Calculated properties

Crystal  Symmetry  Case  measured  Theory  Remark  Volume per atom [Å³ per atom]
TiTaNbCo₉  P4mm, No. 99  +1% equibiaxial strain in (001)  -  GGA-PBE  -  11.9
copper gallium oxide  P3m1, No. 156  -  CuGaO2 (R-3m): volume = 11.32 Å³/atom (diffraction)  GGA-PBEsol  -  11.9
Cd₂Cl₃Br  P6̄m2, No. 187  -  -  PET-OMAD-S+D3(BJ) (machine-learned potential)  -  29.1
ZnAl₂  P3̄m1, No. 164  -  -  GGA-PBEsol  -  15.6
Na2CdSnSe4  C2/m  -1.5% biaxial strain in the (010) plane  -  PET-OMAD-S (machine-learned potential)  -  23.4
HfZrMo₂C₄  C2/m, No. 12  -2.4% equibiaxial strain in (001)  -  GGA-PBEsol  -  10.8
CoCu₂Ag₃In₆  P2/m, No. 10  -  -  GGA-PBE  -  21.0
beta-germanium nitride  -  +1% equibiaxial strain in (0001)  -  GGA-PBE  -  12.9
SnCdSSe  R3m, No. 160  -  -  r²SCAN  -  23.9
HfWO₄  P2₁, No. 4  -1.5% equibiaxial strain in (001)  -  PET-MAD-S 1.6 (machine-learned potential)  -  10.7
GaAlN₂  P3m1, No. 156  ordered P3m1 structure with 33% unlike-atom pairs  -  PET-OMat-S (machine-learned potential)  -  11.2
PtAgCuTa  Pmmm, No. 47  -  -  WC  -  15.6
Ga₆AlAs₆Sb  Cm, No. 8  -  -  PET-MAD-S 1.6 (machine-learned potential)  -  23.7
wurtzite gallium arsenide  P6₃mc, No. 186  -  GaAs (F-43m): volume = 22.59 Å³/atom (diffraction)  GGA-PBEsol  -  23.2
Hf4Mo2BN  P-3m1  at 4 GPa  -  GGA-PBE  -  15.7
Pb3ZnO4  P4/mmm  -  -  rVV10  -  17.6
B2 ScAg  Pm3̄m, No. 221  -  volume = 19.86 Å³/atom (diffraction)  GGA-PBE  -  20.3
Zr₂SiGe  Pmmm, No. 47  -  -  LAK  -  19.4
wurtzite indium antimonide  P6₃mc, No. 186  +3% equibiaxial strain in (112̄0)  unstrained InSb (F-43m): volume = 34.12 Å³/atom (diffraction)  DFT-LDA  -  35.1
SrSc₂NbO₆  R32, No. 155  P = 6 GPa  -  GGA-PBEsol  -  12.0
bismuth-II  -  -  Bi (R-3m): volume = 34.99 Å³/atom (4 K, diffraction)  GGA-PBEsol  doubtful  32.3
Pd2CoNi  Fm-3m  at 6 GPa  -  EAM (force field)  -  12.7
SnSi₄C₅  R3m, No. 160  +3% axial strain in the [112̄0] direction  -  PET-OMat-S (machine-learned potential)  -  11.8
ZrMoO₅  I4mm, No. 107  -  -  r²SCAN  -  19.4